Simulation summary

We ran r²SCAN on Be₂STe in I-42d and found that its B_0 is 75 GPa.
When CsV₂S₂O in P4/mmm is calculated with LDA, the average DOS within approximately ±0.4 eV of the Fermi level is 0.450 states/eV per atom and the maximum site-projected spin moment is 1.522 μB.
When CHF3 in P63 (at 8 GPa) is calculated with HSE06+D3, the computed lowest direct band-gap energy E_dir is 12.63 eV.
We ran CHGNet 0.3.0+D3(BJ) (machine-learned potential) on C₄H₁₁NO₂ in P2₁/c (1.5 GPa) and found that its volume per atom is 7 Å³/atom. In the lab, C4H11NO2 (P21/c) at ambient pressure shows a volume of 7.95 Å³/atom (200 K, diffraction).
We ran r²SCAN on Ba₂ZnAsBi in P2₁/m (biaxially strained by -3% in the (010) plane) and found that its volume per atom is 35 Å³/atom.
We ran r²SCAN on Hf₂ZrCr₃N₆ (hafnium zirconium chromium nitride) in P-62m and found that its volume per atom is 10 Å³/atom.
We ran r²SCAN on K₂TeI₂Br₂ in P4₂/mnm and found that its formation energy from the elements is -1.3 eV atom⁻¹.
We ran PBEsol+DMFT on CoRuAgCu intermetallic in Pmm2 and found that its maximum dynamically screened moment of a d shell in the paramagnetic state is 1.274 μB, its largest instantaneous d-shell magnetic moment is 1.770 μB and its quasiparticle mass enhancement is 3.166.
We ran evGW0@r2SCAN on Zn₂SnPbW₂O₁₂ in P-3 (in the Zn₂SnGeW₂O₁₂ lattice) and found that its computed energy band gap is 3.2 eV.
When C₃₈H₄₀Cl₆N₆O₂S₂ in P-1 (2 GPa) is calculated with RS-DDH, the computed energy band gap is 1.4 eV.
When LiBGeO₄ in I-4 (biaxially strained by -0.5% in the (110) plane) is calculated with PBEsol, the ΔE vs. the undeformed cell is 0.416 meV atom⁻¹ and the mean in-plane stress σ_∥ (positive = tensile) is -0.929 GPa.
We ran PBEsol on Ti₄MoCo₃ intermetallic in P4/mmm and found that its computed energy band gap is 0.0 eV.
We ran BLYP on Zr₃Co₂Cu₃ intermetallic in P-62m and found that its average DOS within approximately ±0.2 eV of the Fermi level is 0.926 states/eV per atom.
We ran r²SCAN on LiAgCrO4 in I-4 (+3.6% uniaxial strain along [001], other dimensions held) and found that its computed energy band gap is 1.7 eV.
We ran optB88-vdW on tungsten digermanide in I4/mmm (biaxially strained by +2.4% in the (001) plane) and found that its volume per atom is 16 Å³/atom.
We ran HSE06 on Ti₃Mo₃CN₂ in P31m (in the Zr₃Ti₃CN₂ lattice) and found that its computed energy band gap is 0.0 eV.